Calculated properties

We ran GGA-PBE on δ-AuSn (P63/mmc) (+1% biaxial strain in the (11-20) plane) and found that its average volume per atom is 24.1 Å3/atom. Measurements on unstrained AuSn (P63/mmc) find a volume of 22.35 Å³/atom (diffraction). When tetragonal NbVMo (I4mm) is calculated with GGA-PBE, the average volume per atom is 15.7 Å3/atom. When half-Heusler MgNiBi (F-43m) is calculated with GGA-PBEsol, the average volume per atom is 19.6 Å3/atom. When tetragonal ordered InP$_{0.75}$Sb$_{0.25}$ (I-42m) is calculated with GFN1-xTB (tight binding), the average volume per atom is 28.1 Å3/atom. When rhombohedral Sc$_{2}$BAlN$_{4}$ (R3m) is calculated with GGA-PBEsol, the average volume per atom is 9.0 Å3/atom. When wurtzite InN (P63mc) (+3.6% biaxial strain in the (0001) plane) is calculated with GGA-PBEsol, the average volume per atom is 16.0 Å3/atom. When unstrained InN (P63mc) is measured, the volume is 15.39 Å³/atom (diffraction). When Nb3TaN4 (P-6m2) is calculated with r²SCAN, the average volume per atom is 10.6 Å3/atom. We ran PET-OMat-S (machine-learned potential) on rutile MgF$_{2}$ (at 4 GPa) and found that its average volume per atom is 10.9 Å3/atom. When MgF2 (P42/mnm) at ambient pressure is measured, the volume is 10.73 Å³/atom (diffraction).